DFT results

formula & symmetry & functional & average volume per atom [Å³ per atom] & observed \\
\hline
Mg$_5$InAl$_2$ & I4/mcm & r2SCAN & 21.8 & - \\
Ba$_2$Sr$_3$Nb$_{10}$O$_{30}$ & P1 & r2SCAN & 14.0 & - \\
K2NaSnF8 & P2/m & r2SCAN & 17.0 & - \\
Tm & Fm-3m & r2SCAN & 30.1 & Tm (P63/mmc): volume 30.27 Å³/atom (diffraction) \\